DFT results

PET-OMat-S (machine-learned potential) predicts that Zn$_{4}$Hg$_{4}$S$_{7}$Se [#156] (-3% uniaxial strain along [0001]) has a V/N of 23.6 Å³ per atom.
DFT-PBEsol gives MgAl2ZrO6 [Pmma] (Pmma order with 67% unlike pairs) a V/N of 9.5 Å³ per atom.
DFT-PBE predicts that Si$_{3}$GeSn$_{2}$ [#44] (+2% uniaxial strain along [010]) has a V/N of 26.2 Å³ per atom.
As measured, unstrained Ta2O5 (Pmmm) has a volume of 12.73 Å³/atom (diffraction). AM05 predicts that Ta$_{2}$O$_{5}$ [#65] (+1% biaxial strain in the (001) plane) has a V/N of 14.1 Å³ per atom.
PET-OMAD-S+D3(BJ) (machine-learned potential) gives chalcopyrite SnBeAs$_{2}$ (+1% uniaxial strain along [110]) a V/N of 21.3 Å³ per atom.
DFT-PBEsol gives Ba$_{3}$SeTe$_{2}$ [#187] a V/N of 39.6 Å³ per atom.
When unstrained HfO2 (Pbca) is measured, the volume is 11.04 Å³/atom (diffraction). CHGNet 0.3.0 (machine-learned potential) gives orthorhombic-I HfO2 [Pbca] (+0.8% biaxial strain in the (001) plane) a V/N of 11.8 Å³ per atom.
When unstrained ZrN (Fm-3m) is measured, the volume is 11.99 Å³/atom (diffraction). DFT (LDA) predicts that ZrN [#194] (-1% biaxial strain in the (11-20) plane) has a V/N of 11.5 Å³ per atom.
GFN1-xTB (tight binding) gives Al$_{4}$GaP$_{5}$ [#8] a V/N of 21.6 Å³ per atom.
Experimentally, unstrained Mn3NiN (Pm-3m) has a volume of 11.74 Å³/atom (diffraction). DFT-PBEsol predicts that Mn3NiN [P-4m2] (-1.2% biaxial strain in the (001) plane) has a V/N of 10.3 Å³ per atom.
MACE-MPA-0 (machine-learned potential) predicts that HfLa$_{2}$SrO$_{6}$ [#14] has a V/N of 15.6 Å³ per atom.
DFT-PBEsol gives Zn$_{2}$ScTe$_{3}$F [#187] a V/N of 20.6 Å³ per atom.
PBE+U predicts that Mn$_{4}$Zn$_{3}$O$_{6}$F$_{6}$ [#217] has a V/N of 14.5 Å³ per atom.
DFT-PBE gives Sr$_{2}$KAsI$_{2}$ [#187] a V/N of 39.5 Å³ per atom.
Experiment gives FeBiO3 (R3c) a volume of 12.40 Å³/atom (10 K, diffraction). DFT-PBEsol gives FeBiO$_{3}$ [#161] (spins alternating (0001) planes) a V/N of 12.1 Å³ per atom.
Measurements on unstrained NdOCl (P4/nmm) find a volume of 18.25 Å³/atom (diffraction). PET-OMat-S (machine-learned potential) gives NdOCl [P4/nmm] (+1% uniaxial strain along [100]) a V/N of 18.9 Å³ per atom.